We ran LDA on Hf1 S6 V1 Zr1 (#149) (remark: doubtful: it includes the strain energy of another functional's geometry) and found that its enthalpy of formation is -1.40 eV atom⁻¹. We ran sX-LDA on Bi1 Cs1 H1 In1 (#156) (biaxially strained by -1% in the (0001) plane) (remark: doubtful) and found that its calculated lowest direct band-gap energy E_dir is 0.178 eV. We ran PBEsol+DMFT on N1 V6 Zn2 (#123) and found that its largest lasting magnetic moment of any d shell in the paramagnetic regime is 0.404 Bohr magnetons, its max. d-shell μ_inst is 1.956 Bohr magnetons and its quasiparticle mass enhancement is 1.444. We ran PBEsol on S1 Sb1 Sc4 Te3 (#8) and found that its enthalpy of formation is -1.33 eV atom⁻¹. We ran PBEsol on Hf1 Te4 V2 (#8) and found that its enthalpy of formation is -0.48 eV atom⁻¹. When Ni3 Zr5 (#123) is calculated with r2SCAN, the cell volume per atom is 18.0 Å3/atom. We ran HISS on C1 Cr2 Pt1 W1 (#123) (biaxially strained by +1% in the (001) plane) and found that its calculated VBM–CBM gap is 0.00 eV. When O6 Te2 Zr1 (#164) is calculated with r2SCAN+D3(BJ), the cell volume per atom is 16.9 Å3/atom. When Hf2 S2 Se4 Ta1 (#156) (under uniaxial strain of -1.6% in the [0001] direction) is calculated with rev-vdW-DF2, the cell volume per atom is 22.5 Å3/atom. When Ba2 La1 Nb1 O6 (#12) (under uniaxial strain of +1.5% in the [010] direction) is calculated with HSE06, the cell volume per atom is 16.1 Å3/atom. When unstrained Ba2 La1 Nb1 O6 (C2/m) is measured, the volume is 15.61 Å³/atom (300 K, diffraction). We ran MACE-MPA-0 (machine-learned potential) on La3 Lu2 O9 Y1 (#156) (under uniaxial strain of +1% in the [0001] direction) and found that its E(ε) − E(0) is 0.508 meV/atom and its applied uniaxial stress (σ > 0 for tension) is 1.110 GPa. We ran PBEsol+DMFT on FeNi6 (R-3m) and found that its largest lasting magnetic moment of any d shell in the paramagnetic regime is 2.002 Bohr magnetons and its max. d-shell μ_inst is 2.479 Bohr magnetons. When PtMoSe3Te (Pm) is calculated with r2SCAN+rVV10, the theoretical density is 7.994 g/cm^3, the mean NN distance is 2.547 Å, the cell length a is 5.962 Å, the cell parameter along the b axis is 3.462 Å, the c-axis lattice parameter is 6.911 Å and the lattice angle β of the conventional cell is 107.3 deg. We ran HSE06 on Li2AgAsSeS3 (Cm) (-2.4% biaxial strain in the (100) plane) and found that its cell volume per atom is 21.1 Å3/atom. We ran PET-OMat-S (machine-learned potential) on Cu1 Pd1 (#166) and found that its enthalpy of formation is -0.10 eV atom⁻¹. Measurements on Cu1 Pd1 (Pm-3m) find a formation enthalpy of -25.3 kJ/mol, or -0.131 eV/atom. When B2 Ti1 (#191) (lattice fixed to that of CrB₂) is calculated with r2SCAN, the mean NN distance is 1.915 Å and the mean distance d_avg of the 12 nearest atoms from the Ti site is 2.301 Å. When Ag1 Ga1 Hg2 S4 (#121) is calculated with HSE06, the enthalpy of formation is -0.42 eV atom⁻¹. We ran LAK on O4 Si1 W1 (#25) (Pmm2 configuration, 40% heteroatomic pairs) (remark: doubtful: it includes the strain energy of another functional's geometry) and found that its enthalpy of formation is -2.31 eV atom⁻¹. We ran PBEsol on B1 C1 Ga2 Nb4 (#149) and found that its cell volume per atom is 14.5 Å3/atom. We ran PBEsol on La2 O2 Pd1 Sb2 Zn1 (#115) and found that its mean density of states in a window of roughly ±0.2 eV centred on E_F is 0.278 states/eV per atom. We ran WC on Cu1 Ge1 In1 S4 (#82) and found that its cell volume per atom is 21.8 Å3/atom. We ran revTPSS on Ba1 O6 Pb1 Sn2 (#38) and found that its enthalpy of formation is -1.86 eV atom⁻¹. When S2 Se6 Sn3 W1 (#10) is calculated with r2SCAN+rVV10, the enthalpy of formation is -0.40 eV atom⁻¹. We ran PBEsol on Ag2 Mn1 O6 Se1 (#146) (lattice fixed to that of Ag₂MnTeO₆) and found that its magnetic moment per atom is 0.30 μB/atom.